Simulation summary

GGA-PBE gives rock-salt SrTe (space group Fm-3m) (+2% uniaxial strain along [111]) a calculated min. direct gap of 2.444 eV. In experiments on unstrained SrTe (Fm-3m), the smallest direct gap is 3.6 eV (optical spectroscopy).
EAM (force field) predicts that PdAu3 (space group C2/m) (+1.6% biaxial strain in the (100) plane) has an average volume per atom of 17 Å³ per atom.
PBE+D3(BJ) predicts that HfZrCl8 (space group No. 2) (remark: doubtful) has an orientationally averaged effective hole mass (harmonic average) of 1.947 m_e.
GGA-PBE gives PdAu (space group R-3m) (+2.25% biaxial strain in the (10-10) plane, other dimensions held) an electronic density of states near the Fermi level (within about 0.2 eV) of 0.672 states/eV per atom, an average Fermi velocity of 4.948 10⁵ m/s, a total energy per atom referenced to zero strain of 16.39 meV/atom and a mean in-plane stress (negative in compression) of 6.661 GPa.